Calculated properties

When K14Fe4O13 (P2_1/c) is calculated with r2SCAN+U, the average volume per atom is 18.6 A^3/atom. In the lab, it shows a volume of 18.75 Å³/atom (diffraction).
We ran r2SCAN+rVV10 on Cs2RbTl3Br6 (C2/m) and found that its average volume per atom is 40.1 A^3/atom.
We ran r2SCAN+U on Ba2LaPuO6 (P21/c) and found that its average volume per atom is 17.4 A^3/atom.
We ran r2SCAN+rVV10 on KAg3Po2 (C2/m) and found that its average volume per atom is 28.6 A^3/atom.
We ran r2SCAN on Mg5PdAl (P4/mmm) and found that its average volume per atom is 20.4 A^3/atom.
We ran r2SCAN+U on Sr6Mn3FeO14 (Amm2) and found that its average volume per atom is 12.2 A^3/atom.
When ScZr4Te8 (R-3m) is calculated with r2SCAN+rVV10, the average volume per atom is 29.2 A^3/atom.
We ran r2SCAN+rVV10 on Cs4KBr5 (I4/mmm) and found that its average volume per atom is 45.0 A^3/atom.